With HSE06, we obtain for Na2YBiTe4 (P2/m, #10) (+1% biaxial strain in the (100) plane) a calculated Eg of 1.83 eV.
Calculations on Ca3Al2Se6 (R3, #146) with BLYP yield a conduction-band effective mass of 0.32 m_0.
With HISS+SOC, we obtain for TaNbSi (Fmmm, #69) a density of electronic states g(E) within roughly 0.2 eV on either side of the Fermi level of 0.295 states/eV per atom.
Calculations on Li2SiSe3 (Imm2, #44) with PBEsol (remark: doubtful) yield an average ε∞ of 5.354 and a n∞ (orientational average) of 2.314.
With r2SCAN, we obtain for Zn3Ge3P3Sb2As (Cm, #8) an average nearest-neighbor distance around As (CN = 4) of 2.549 Å and an average nearest-neighbor distance around Sb (CN = 4) of 2.681 Å.
With PBEsol+DMFT, we obtain for TaNb2Si2 (P4/mbm) a largest persistent d-electron local moment in the paramagnet of 0.072 Bohr magnetons, a largest instantaneous d-electron local moment of 1.705 Bohr magnetons and a QP mass enhancement of 1.047.
With MACE-MPA-0 (machine-learned potential), we obtain for Li2NaTaS4 (P-42m, #111) (+1.5% biaxial strain in the (001) plane) an energy relative to the unstrained structure of 1.585 meV/atom and a mean in-plane stress σ∥ (positive = tensile) of 0.513 GPa.
With r2SCAN, we obtain for ilmenite-type LiNbO3 (R-3) an ε(0) of 21.6. When LiNbO3 (R3c) is measured, the static permittivity is 28 (single crystal, 298 K, component along modulating field).
Calculations on Y2ScGaN (P4/mmm, #123) with PBEsol yield a B0 of 103 GPa.
Calculations on Ru2Co2Ni (P2/m, #10) (-3% biaxial strain in the (001) plane, other dimensions held) with rev-vdW-DF2 yield a density of electronic states g(E) within roughly 0.2 eV on either side of the Fermi level of 1.248 states/eV per atom, a spin polarization ratio near the Fermi energy of -25.15 % and a max. atomic spin moment ms of 1.648 Bohr magnetons.
Calculations on Cu2HgPbSSe3 (Cm) with OFR2 yield a calculated Eg of 0.00 eV.
With PET-MAD-S 1.6+D3(BJ) (machine-learned potential), we obtain for 3R-MoS2 (R3m) (-1% uniaxial strain along [1-100]) (remark: without LO-TO splitting) an ω_max(Γ) of 441 cm-1. In the lab, unstrained MoS2 (P63/mmc) shows a highest zone-centre phonon of 470 cm⁻¹ (300 K, infrared reflectivity).
Calculations on WAlO4 (C2/m) with r2SCAN yield a Debye temperature from elastic constants of 690.5 K.
With PET-MAD-S 1.6+D3(BJ) (machine-learned potential), we obtain for Bi4Sb2Se3 (P-3m1) (on the lattice of Bi4As2Se3) a wavenumber of the lowest-lying optical phonon at the Brillouin zone centre (negative if imaginary) of 27.68 cm-1.
With r2SCAN, we obtain for MoGaSb (I4mm, #107) (on the lattice of MoAlSb) (remark: doubtful) a phonon-limited basal-plane resistivity at 300 K of 43.91 μΩ-cm, a phonon-induced electrical resistivity in the c direction at 300 K of 38.81 μΩ-cm, an electron-phonon interaction constant lambda of 0.094 and a 300 K electron mean free path of 21.49 nm.
Calculations on VMoSi2 (Pmm2, #25) (on the lattice of TiMoSi2) with r²SCAN+rVV10 yield a calculated Eg of 0.00 eV.
With HSE06, we obtain for Mg3Y (Pm-3m, #221) an atomic volume of 25.5 Å³/atom.
With r²SCAN+D3(BJ), we obtain for CsKBi2O4 (C2) a calculated minimum direct band gap of 2.563 eV.
Calculations on WZn2Ag (P4/mmm) with r2SCAN yield a (ρλ)_c of 14.42 10⁻¹⁶ Ω m².
Calculations on CuSc2CrO6 (C2/m, #12) with r2SCAN (remark: doubtful: two programs disagree under PBEsol) yield a lattice constant c of 4.913 Å and a conventional unit cell angle β of 120.2 °.
Calculations on Pt6AuBi (Fm-3m, #225) with WC (remark: doubtful: it includes the strain energy of another functional's geometry) yield an E_f of 0.00 eV/atom.
With r2SCAN, we obtain for VPt2Al (Fm-3m, #225) a wavenumber of the lowest-lying optical phonon at the Brillouin zone centre (negative if imaginary) of 70.59 cm-1.
With HSEsol, we obtain for HfZr2Co3Zn3In3 (Imm2) a calculated Eg of 0.17 eV.
Calculations on ordered Sc0.875Al0.125N (I4/mmm, #139) with SevenNet-l3i5+D3(BJ) (machine-learned potential) yield a wavenumber of the lowest-lying optical phonon at the Brillouin zone centre (negative if imaginary) of -106.2 cm-1.